Formula; Space group; Case; Theory; Remark; Result; experiment
rhombohedral CsSbBr6; R-3, No. 148; -; hybrid DFT (HSE06); -; volume per atom 39.4 Å³/atom; -
tetragonal Ir4Ga3Ge; P4/mmm, No. 123; -; DFT-PBEsol; -; bulk elastic modulus 241 GPa; -
hexagonal TiTaNb4N6; P-6m2, No. 187; -; r2SCAN+SOC; -; ΔEf -1.39 eV atom⁻¹; -
cubic NbCuCo4; F-43m, No. 216; -; hybrid DFT (HSE06); -; ΔEf -0.01 eV atom⁻¹; -
gamma-TaNO; -; -; DFT (LDA); -; calculated Eg 2.15 eV; band gap 2.03 eV (powder, optical)
tetragonal LaTiNiAs2; I-4m2, No. 119; -; DFT (r2SCAN); -; calculated Eg 0.00 eV; -
rhombohedral CsPbCl3; R-3c, No. 167; -; PBEsol+D3(BJ); -; calculated Eg (direct) 1.927 eV; -
B3 BeTe; -; +2.25% [110]/[001] shear strain; MACE-MPA-0+D3(BJ) (machine-learned potential); without LO-TO splitting; highest-frequency Γ mode without LO–TO splitting 484 cm^-1; BeTe (F-43m): highest zone-centre phonon 461 cm⁻¹ (film, Raman scattering)